Calculated properties

iron antimonide FeSb [P6₃/mmc], without spin polarization | PBEsol | calculated bandgap: 0.0 eV
magnesium zinc oxide MgZn₂O₃ [I-4m2], biaxial ε∥ = +2.4%, (001) plane | HSE06 | calculated bandgap: 3.1 eV; vs experimental value: MgZn2O3 (alloy, P63mc): band gap = 3.99 eV (film, optical transmission)
TaMoS2Se2 [P3m1], -2.25% biaxial strain in the (0001) plane | revTPSS | calculated bandgap: 0.0 eV
w-BN [P6₃mc] | GW (G0W0@PBE) | calculated bandgap: 6.8 eV; vs experimental value: BN (phase not stated): band gap = 6.4 eV (300 K, indirect)
potassium yttrium silver bromide K₂YAgBr₆ [Fm-3m] | HSE06@PBE | calculated bandgap: 4.4 eV
La₂Ag₃Cu₃Al₄ intermetallic [Amm2], uniaxially strained by +1.6% along [010] | LDA (VWN) | calculated bandgap: 0.0 eV
WS2 [P63/mmc], +2% uniaxial strain along [11-20] | HSE06 | calculated bandgap: 1.4 eV; vs experimental value: unstrained WS2 (P63/mmc): band gap = 1.38 eV
GeHf₅N₈ [I-4] | HSE06 | calculated bandgap: 2.5 eV
rock salt AlN | PBE | calculated bandgap: 4.5 eV; vs experimental value: AlN (wurtzite, P63mc): band gap = 6.09 eV (single crystal, 10 K, spectroscopic ellipsometry and photoluminescence)
TiNbMo₂ intermetallic [Imm2], biaxial ε∥ = +2.4%, (001) plane | LDA | calculated bandgap: 0.0 eV
AsGaSe₂Te, 2D sheet, biaxial in-plane strain ε = +1.5% | PBEsol | calculated bandgap: 0.0 eV
BAs [P6₃/mmc] | PBEsol | calculated bandgap: 0.0 eV; vs experimental value: BAs (cubic (zinc blende), F-43m): band gap = 1.82 eV (single crystal, 300 K, UV-visible absorption)